DFT-r2SCAN gives Cd₂GaF₇ (C2/m, No. 12) a V/N of 12 Å3/atom.
r2SCAN+U gives Mn2Ti3GeO12 (Cmm2) a V/N of 10 Å3/atom.
r2SCAN+rVV10 predicts that Y₄BiMgSe₄ (I4/m, No. 87) has a V/N of 25 Å3/atom.
r2SCAN+rVV10 predicts that Y₂ZnS₄ thiospinel has a V/N of 23 Å3/atom.
DFT-r2SCAN gives Be₃CoS₄ (Pmn2₁, No. 31) a V/N of 15 Å3/atom.
r2SCAN+U predicts that potassium vanadium trioxide (Pbcm, No. 57) has a V/N of 16 Å3/atom. In experiments on KVO3 (Pbcm), the volume is 15.87 Å³/atom (diffraction).
SCAN predicts that BaIr3Al4 (P4/mmm) has a V/N of 18 Å3/atom.
DFT-r2SCAN predicts that Ti₂Ta₂C₃O (R3̄m, No. 166) has a V/N of 11 Å3/atom.
r2SCAN+rVV10 gives SnBi₃Sb₆ (R3m, No. 160) a V/N of 32 Å3/atom.
DFT-r2SCAN predicts that K₂SeS₄ (P4₁2₁2, No. 92) has a V/N of 31 Å3/atom.
r2SCAN+rVV10 predicts that SnBi₈Se (I4, No. 79) has a V/N of 34 Å3/atom.
DFT-r2SCAN gives Li2Zr2Rh2TlBi (I-42d) a V/N of 17 Å3/atom.
HSE06+D3 predicts that CdInGaSnP₄ (I4̄, No. 82) has a V/N of 23 Å3/atom.
DFT-r2SCAN gives Zr₃V₅Si (C2/m, No. 12) a V/N of 17 Å3/atom.
DFT-r2SCAN predicts that Hf₂(CN₂)N₂ (P3̄m1, No. 164) has a V/N of 12 Å3/atom.
HSEsol predicts that CdAlSiAs₃ (Cc, No. 9) has a V/N of 23 Å3/atom.